First-principles data

PBEsol gives Pd5In (space group Pmm2) (on the lattice of Ag5In) (remark: doubtful) a density of states within about 0.4 eV of the Fermi level of 1.145 states/eV per atom.

When YNbO4 (C2/c) is measured, the volume is 12.22 Å³/atom (diffraction). r²SCAN gives YNbO4 (space group P-4m2, No. 115) a volume of 11.5 Å³ per atom.

Experimentally, LiCoPO4 (olivine, orthorhombic, Pnma) has a saturation moment per atom of 0.5143 μB (along b, pulsed-field magnetization). HSE06 gives LiCoPO4 (space group R-3, No. 148) a net moment of 0.43 μB per atom.

PBEsol predicts that CdCoTe2 (space group Cm, No. 8) has a mean distance from the Co site to its 4 nearest neighbours of 2.508 Å.

rev-vdW-DF2 gives FeCl2 (space group C2/m, No. 12) (biaxial ε_∥ = +1.5%, (001) plane) (remark: not the ground state; doubtful) a density of states within about 0.4 eV of the Fermi level of 0.944 states/eV per atom.

PBE predicts that SnGe (space group P63mc) (+1.2% biaxial strain in the (11-20) plane) has a lattice constant a of 4.421 Å, a lattice constant c of 7.278 Å, a density of 5.208 g/cm³, a mean distance to the nearest neighbour of 2.697 Å, a shortest distance from Ge to its first shell of neighbours of 2.697 Å and a longest distance from Ge to its first shell of neighbours of 2.723 Å.

Experiment gives BaTiO3 (R3m) a volume of 12.83 Å³/atom (diffraction). PET-OMAD-S (machine-learned potential) gives rhombohedral BaTiO3 a volume of 12.8 Å³ per atom.

PBEsol predicts that SrCaRu2O6 (space group Amm2, No. 38) (+1.6% strain along the [001] axis, no transverse cell relaxation) (remark: doubtful: the k-mesh, or the interpolation on it, may be too coarse) has a density of states within about 0.2 eV of the Fermi level of 0.699 states/eV per atom, a spin polarisation near the Fermi level of 0.87 % and a largest spin moment on one atom of 0.117 μB.

LAK predicts that cubic perovskite SrHfS3 has an energy of formation of -1.97 eV per atom.

PBE gives Fe5MnO8 (space group F-43m, No. 216) a density of 5.138 g/cm³, a mean distance to the nearest neighbour of 1.941 Å, a lattice constant a of 8.422 Å and a mean distance from the Mn site to its 4 nearest neighbours of 1.900 Å.

PBEsol gives Ge8Se3Te5 (space group Cm) (+3% biaxial strain in the (001) plane) an energy relative to the unstrained cell of 9.259 meV/atom and a mean in-plane stress, positive in tension of 2.037 GPa.

PBEsol gives TaFeSb (space group F-43m) (on the lattice of VFeSb) a largest spin moment on one atom of 0.000 μB.

r2SCAN+rVV10 gives LaInBi (space group I41md) an energy of formation of -0.61 eV per atom.

PBE0 predicts that Pb7SnS4Se4 (space group Cmmm, No. 65) (-1.5% (100) biaxial strain, out-of-plane dimension fixed) has a calculated band gap of 0.00 eV.

LDA gives Mg2Co3Ni3C2 (space group P-4m2, No. 115) (biaxial ε_∥ = +1.5%, (001) plane) a volume of 10.5 Å³ per atom.

HSE06 gives Pb2HfZrO6 (space group P4/mmm, No. 123) a calculated smallest direct gap of 3.491 eV.

As measured, HfSiO4 (I41/amd) has a formation enthalpy of -2050 kJ/mol (powder, 298 K, drop solution calorimetry). WC predicts that HfSiO4 (space group R-3m, No. 166) (remark: doubtful: it includes the strain energy of another functional's geometry) has an energy of formation of -2.51 eV per atom.

PBE gives AlNbZr2H6 (space group Amm2, No. 38) (at 1.5 gigapascals) a density of states within about 0.2 eV of the Fermi level of 0.298 states/eV per atom.

PET-OMat-S (machine-learned potential) predicts that Fe3CoPt3Ni5 (space group Pmmm, No. 47) has a lowest optical phonon at the zone centre (negative if imaginary) of 89.80 cm⁻¹.

PBE predicts that ordered CdS0.5Se0.5 (space group R-3m, No. 166) (biaxial ε_∥ = +1.6%, (0001) plane) has a volume of 22.6 Å³ per atom.

rev-vdW-DF2 gives Hf2TiTe6 (space group P-3m1, No. 164) an energy of formation of -0.78 eV per atom.

LDA predicts that K2SeBr6 (space group Fm-3m) (+1% uniaxial strain along [110], other dimensions held) (remark: doubtful) has a hole mass (harmonic mean over directions) of 0.891 m_e.

PBE predicts that Cr7Cd2Sn6 (space group P2/m, No. 10) has a largest spin moment on one atom of 3.090 μB.

Measurements on unstrained GaP (F-43m) find a refractive index of 3.31 (typical value). Measurements on unstrained GaP (zincblende, F-43m) find an electronic permittivity of 9.09 (300 K). PBEsol predicts that wurtzite GaP (uniaxially strained by +1% along [1-100]) (remark: doubtful) has a mean electronic relative permittivity of 10.40 and a long-wavelength refractive index (mean over directions) of 3.226.